[DFT-PBEsol] Sc6RhN4 (I4/mmm): electrical resistivity of a square nanowire 8 nm wide at room temperature = 22.2 μΩ cm
[DFT (r2SCAN)] xenotime-type LuPO4 (remark: without LO-TO splitting): ω_max(Γ) = 1070 cm⁻¹ [observed: highest zone-centre phonon = 1067 cm⁻¹ (295 K, micro-Raman)]
[DFT (r2SCAN)] ScSnS3 (R-3, rhombohedral): calculated density = 3.48 g cm⁻³, energy relative to the most stable decomposition products = 70 meV per atom, cohesive energy Ec = 4.50 eV/atom
[DFT (r2SCAN)] Mg2Si5O12 (C222): calculated density = 2.41 g cm⁻³, energy relative to the most stable decomposition products = 72 meV per atom, cohesive energy Ec = 6.18 eV/atom
[DFT (r2SCAN)] ordered SnTe0.5S0.5 (Pmn2_1, orthorhombic): bulk modulus = 20 GPa
[DFT (r2SCAN)] Hf6CN (P-31c, trigonal): bulk resistivity at room temperature = 139 μΩ cm
[DFT (r2SCAN)] CaZn10In (I4_1/amd, tetragonal): E_form = -0.2 eV/atom
[HSEsol] In2AlSb3 (I-4m2, tetragonal): high-frequency dielectric constant = 12.06, frequency of the lowest-lying optic mode at the zone centre = 44 cm⁻¹, maximum phonon frequency ω_max at Γ (with NAC) = 323 cm⁻¹
[strained cells' stresses (r2SCAN)] InGa12AlN14 (P3): longitudinal elastic constant supplied to AMSET = 338 GPa
[DFT (r2SCAN)] Ca5MgZn8O2N8 (P6_3mc, hexagonal): shear modulus of elasticity = 86 GPa, elastic modulus = 213 GPa
[r2SCAN, from the Fermi surface] Cu2Te (C2/m): average plasma frequency ωp = 3.17 eV
[r2SCAN+D4] WSeS (P-3m1): volume per atom = 20 Å³ per atom
[HSE06+D3] Tl2Te (R-3m, rhombohedral): E_form = -0.2 eV/atom [observed: Tl2Te (C2/c): formation enthalpy = -80.3 kJ/mol (298 K)]
[hybrid DFT (HSE06)] ordered AgInTe0.5S1.5 (C2, monoclinic): calculated E_gap = 1.3 eV
[G₀W₀@r2SCAN (with r2SCAN's spin-orbit coupling added)] In7As5S3 (R3m, rhombohedral): smallest direct bandgap in single-shot GW (G₀W₀) with spin–orbit effects = 0.90 eV, calculated Eg,dir − Eg (G0W0+SOC) = 0.00 eV
[DFT (r2SCAN)] K8TaMo7O24 (Pm-3m, cubic): calculated E_gap = 0.0 eV
[r2SCAN+rVV10] Hf(TeO3)2 (P21/c): volume per atom = 14 Å³ per atom
[r2SCAN+rVV10] (11-23)-oriented KGaAl2SnP4 surface (R3m, rhombohedral) (remark: may be polar): surface energy γ = 1.0 J/m2
[hybrid DFT (HSE06)] GeSi2O6 (P4_32_12, tetragonal): calculated E_gap = 6.7 eV
[hybrid DFT (HSE06)] Zn2Pt2SnO8 (Pnnm, orthorhombic): calculated E_gap = 3.4 eV
[DFT-PBEsol] NiAs-type MgTe (P63/mmc): calculated density = 4.89 g cm⁻³, energy relative to the most stable decomposition products = -412 meV per atom [observed: MgTe (wurtzite, P63mc): density = 3.86 g/cm³ (calculated (X-ray) density)]
[DFT-PBEsol] (10-11)-oriented Mo4N3H surface (P6_3/mmc, hexagonal): surface energy γ = 2.5 J/m2
[r2SCAN+DMFT at 600 K with no U on the anions, paramagnetic, from the conductivity under 0.5 eV] LiNi2O4 (Fd-3m), double counting: following, bands: r2scan, kelvin: 600, wavelength: 5000: plasma energy from the DMFT conductivity integrated up to 0.5 eV = 2.70 eV
[phonons alone in PBEsol, with the spins held in order, at 300 K] NbMn2Co4Al (P4/mmm): ρph(300 K) = 23.02 μΩ cm
[r2SCAN, for the best-conducting or the mean polarisation] Na3GaV2O4 (R-3m, rhombohedral): lowest plasmon energy for the most conductive or the average polarisation = 3.07 eV
[r2SCAN+DMFT at 600 K with a fixed double counting] CoTe (P4/nmm, tetragonal), double counting: fixed, bands: r2scan, kelvin: 600 (remark: with mostly assumed scattering): paramagnetic DMFT electronic thermal conductivity at 600 K = 20.0 W/m·K
[DFT (r2SCAN)] ordered Zr0.25Ti0.75 (P6/mmm, hexagonal): majority-minus-minority spin polarisation of the current = 0.00 %, smallest unscreened plasma frequency for any polarisation direction = 1.75 eV, maximum directional plasma frequency ωp,max = 2.62 eV, product of bulk resistivity and electron mean free path = 26.4 10⁻¹⁶ Ω m², resistivity–mean free path product along the most favorable axis = 18.4 10⁻¹⁶ Ω m², ρλ figure of merit along the least favorable axis = 33.8 10⁻¹⁶ Ω m²
[DFT (r2SCAN)] KB6 (Pm-3m, cubic): bulk modulus = 139 GPa
[r2SCAN+rVV10] CuZn2GaS4 (I-4, tetragonal): calculated density = 4.32 g cm⁻³, energy relative to the most stable decomposition products = 5 meV per atom, cohesive energy Ec = 3.69 eV/atom
[r2SCAN+rVV10] In3SnO6 (R3): width of the transparency window above the lowest plasmon = 3.12 eV, bandwidth of hyperbolic dispersion = 0.00 eV, metric chroma (C*) = 22, CIELAB L* = 15, red–green coordinate a* = 10, color coordinate b* = -19
[DFT (r2SCAN)] MgPd2PtAl2 (Pmc21): shear modulus of elasticity = 43 GPa, elastic modulus = 119 GPa
[DFT (r2SCAN)] CuBe (R-3m): volume per atom = 10 Å³ per atom [observed: CuBe (Pm-3m): volume = 9.82 Å³/atom (diffraction)]